When Ta₂WN₃ (P6̄, no. 174) is calculated with GGA-PBEsol, the density of states within about 0.2 eV of the Fermi level is 0.372 states/eV per atom.
When Pd₅Ag (C2/m, no. 12) is calculated with r2SCAN meta-GGA, the volume is 15.3 Å³ per atom.
We ran r2SCAN meta-GGA on CrCu₃Te₄ (P4̄3m, no. 215) and found that its net magnetic moment is 0.14 μB per atom.
We ran GGA-PBEsol on IrCo6Ag5 (Cmmm) and found that its density of states within about 0.4 eV of the Fermi level is 1.260 states/eV per atom, its spin polarisation near the Fermi level is -71.17 % and its largest spin moment on one atom is 1.769 μB.
We ran r2SCAN+D3(BJ) on Sr3Ga3Ge2TaO14 (P321) (+3% biaxial strain in the (0001) plane, other dimensions held) (remark: doubtful) and found that its hole mass (harmonic mean over directions) is 3.243 m_e.
When Cd₂InTaO₆ (R3, no. 146) (using the Mn₂InTaO₆ cell parameters) is calculated with GGA-PBEsol, the calculated smallest direct gap is 2.499 eV.
We ran GAM on tetragonal VIr and found that its density of states within about 0.2 eV of the Fermi level is 1.099 states/eV per atom, its mean Fermi velocity is 4.236 10⁵ m/s, its shear modulus (Hill average) is 142.5 GPa, its Young's modulus (Hill average) is 361.0 GPa, its elastic constant C11 is 515.8 GPa and its elastic constant C12 is 61.01 GPa.
We ran rVV10 on carbon tetrafluoride phase II (+1.5% isotropic strain within the (001) plane) and found that its energy relative to the unstrained cell is 0.287 meV/atom and its mean in-plane stress, positive in tension is 0.233 GPa.
We ran r2SCAN meta-GGA on Cs₃AuGe₄ (Pmmn, no. 59) (+1.2% isotropic strain within the (001) plane) and found that its lattice constant a is 7.348 Å, its lattice constant b is 13.31 Å, its lattice constant c is 6.140 Å, its density is 4.903 g/cm³, its mean distance to the nearest neighbour is 2.981 Å and its shortest distance from Ge to its first shell of neighbours is 2.548 Å. When Cs3AuGe4 (Pmmn) is measured, a = 7.179, b = 12.993, c = 6.122 Å (diffraction, on the paper's own axes).
When HfAu4Hg (C2/m) is calculated with GGA-PBEsol (remark: without LO-TO splitting), the highest zone-center phonon frequency is 152 cm⁻¹.
When Sn₈Ge₇Si (P3m1, no. 156) (+1.5% isotropic strain within the (112̄0) plane) is calculated with DFT-LDA, the density of states within about 0.4 eV of the Fermi level is 0.146 states/eV per atom.
When SrAuP (P6̄m2, no. 187) is calculated with r2SCAN-L, the density of states within about 0.2 eV of the Fermi level is 0.145 states/eV per atom.
We ran MACE-MPA-0 (machine-learned potential) on Mn₂V₃GaS₈ (R3̄m, no. 166) (remark: not the ground state) and found that its bulk modulus is 71 GPa.
When Ti₂NbTe₄ (C2/m, no. 12) is calculated with PET-OMat-S (machine-learned potential), the shear modulus (Hill average) is 33.10 GPa, the Young's modulus (Hill average) is 82.36 GPa, the Poisson's ratio (Hill average) is 0.244, the longitudinal speed of sound in a polycrystal is 3.796 km/s, the transverse speed of sound in a polycrystal is 2.208 km/s and the elastic Debye temperature is 251.4 K.
We ran GGA-PBEsol on NiAs-type nickel selenide and found that its elastic Debye temperature is 276.2 K.
When ZrSi₇C₃Ge₅ (R3m, no. 160) is calculated with GGA-PBEsol, the density of states within about 0.4 eV of the Fermi level is 0.203 states/eV per atom.